DFT results

NbReSn2S8 (Pmm2) / DFT (LDA) / average DOS within approximately ±0.4 eV of the Fermi level: 0.366 states/eV per atom
wurtzite MgTe (P63mc), -0.5% biaxial strain in the (0001) plane / DFT-r2SCAN / electron band mass: 0.20 m_0
CdMgS2 (R3m), +1.5% equibiaxial strain in (0001) / HSE06@PBE / calculated energy gap: 2.73 eV
TaNbBi2 (C2) / DFT-PBE / E_form: 0.44 eV per atom
Co4GeSi3 (R3), +3% equibiaxial strain in (10-10) / PET-OMat-S+D3(BJ) (machine-learned potential) / volume: 11.3 Å³ per atom
Al3SbPAs (P3m1) / DFT-PBE / volume: 24.7 Å³ per atom
RuCoAl2 (P4/mmm), shear strain of +4.5% between the [110] and [001] directions / DFT (LDA) / calculated energy gap: 0.00 eV
Sr2NbSnO6 (P4/mmm) / DFT-PBE / average DOS within approximately ±0.2 eV of the Fermi level: 0.330 states/eV per atom
MgCd2Zn5Te8 (P3m1) / SevenNet-0 (machine-learned potential) / min. optical phonon freq. at Γ (imag. as negative): 14.40 cm^-1
Li3YV4O12 (P1) / PBE+U / largest local magnetic moment (spin contribution): 0.990 μB
AlBN2 (R3m), +2% equibiaxial strain in (0001) / TPSS / electron band mass: 0.41 m_0
LaYTe6 (Amm2), -0.5% biaxial strain in the (001) plane / DFT (LDA) / average DOS within approximately ±0.2 eV of the Fermi level: 0.261 states/eV per atom / E(ε) − E(0): 0.570 meV/atom / mean in-plane stress σ∥ (positive = tensile): -0.796 GPa
hafnium germanate (HfGeO4) (C2/m) / DFT-PBEsol (remark: doubtful) / cell parameter a: 11.94 Å
Ta3Nb5N8 (P3m1), -0.8% biaxial strain in the (0001) plane / DFT-PBEsol / average DOS within approximately ±0.4 eV of the Fermi level: 0.100 states/eV per atom / E(ε) − E(0): 3.577 meV/atom / mean in-plane stress σ∥ (positive = tensile): -6.540 GPa
Ga3AlP2As2 (Amm2), uniaxial [010] strain of +2.4% / DFT-PBE / E(ε) − E(0): 4.233 meV/atom / uniaxial stress (tension positive): 2.638 GPa
strontia (SrO) (Fm-3m), keeping the BaO lattice / revPBE+D3(BJ) / electron band mass: 0.33 m_0 [experiment: unstrained SrO (phase not stated): electron mass 0.54 m_e (600 to 700 K, Hall mobility)]
MgSn3O4 (P4mm) / DFT-HSE06 / calculated energy gap: 1.71 eV
In3AlP3As (P3m1), uniaxial [0001] strain of +0.75% / PBEsol+D3 / calculated min. direct gap: 0.454 eV
InAlN2 (Pmn21) / PBE+D3(BJ) / electron band mass: 0.18 m_0
hexagonal close-packed platinum, +1.5% equibiaxial strain in (0001) / MACE-MPA-0 (machine-learned potential) (remark: without LO-TO splitting) / ω_max(Γ): 153 cm^-1
HgTe (F-43m) / DFT-r2SCAN (remark: without LO-TO splitting) / ω_max(Γ): 101 cm^-1 [experiment: HgTe (zinc blende, F-43m): highest zone-centre phonon 116 cm⁻¹ (film, 1.5 K, resonant Raman scattering)]
layered perovskite Sr2MoO4 (I4/mmm) / DFT (LDA) / average DOS within approximately ±0.2 eV of the Fermi level: 0.355 states/eV per atom
MgSnO2 (Imma), at 2 GPa / PET-MAD-S 1.6+D3(BJ) (machine-learned potential) / volume: 15.4 Å³ per atom
copper scandium oxide (CuScO2) (P6_3/mmc), keeping the CuGaO2 lattice / WC / calculated min. direct gap: 1.960 eV [experiment: unstrained CuScO2 (3-layer polytype, R-3m): optical gap 3.88 eV (powder, UV-vis absorption spectra)]
Al3PAs2 (I-4m2) / DFT (LDA) (remark: doubtful: it includes the strain energy of another functional's geometry) / E_form: -0.50 eV per atom
Mo2S2SeTe (P3m1) / DFT (LDA) / calculated energy gap: 0.32 eV
AlSc2N3 (C2/m), ordered, space group C2/m, 44% unlike pairs / DFT (LDA) / total energy minus that of the C2/m configuration in which 50% of pairs are unlike: -27.28 meV/atom
platinum silicide (PtSi) (F-43m) / LDA (VWN) / average DOS within approximately ±0.2 eV of the Fermi level: 0.402 states/eV per atom / average Fermi velocity: 9.571 10⁵ m/s
Pt3NiCu8 (Pmmm), uniaxial [100] strain of -0.75% / DFT-PBEsol / volume: 12.3 Å³ per atom
PtNi7Ge7Si (Cm), -1.6% biaxial strain in the (001) plane / DFT-PBEsol / average DOS within approximately ±0.4 eV of the Fermi level: 0.293 states/eV per atom / E(ε) − E(0): 4.462 meV/atom / mean in-plane stress σ∥ (positive = tensile): -3.448 GPa
MgPtAgGa (F-43m), at 4 GPa / DFT-PBEsol / calculated energy gap: 0.00 eV
zinc-blende SiGe / Tersoff (force field) / volume: 21.3 Å³ per atom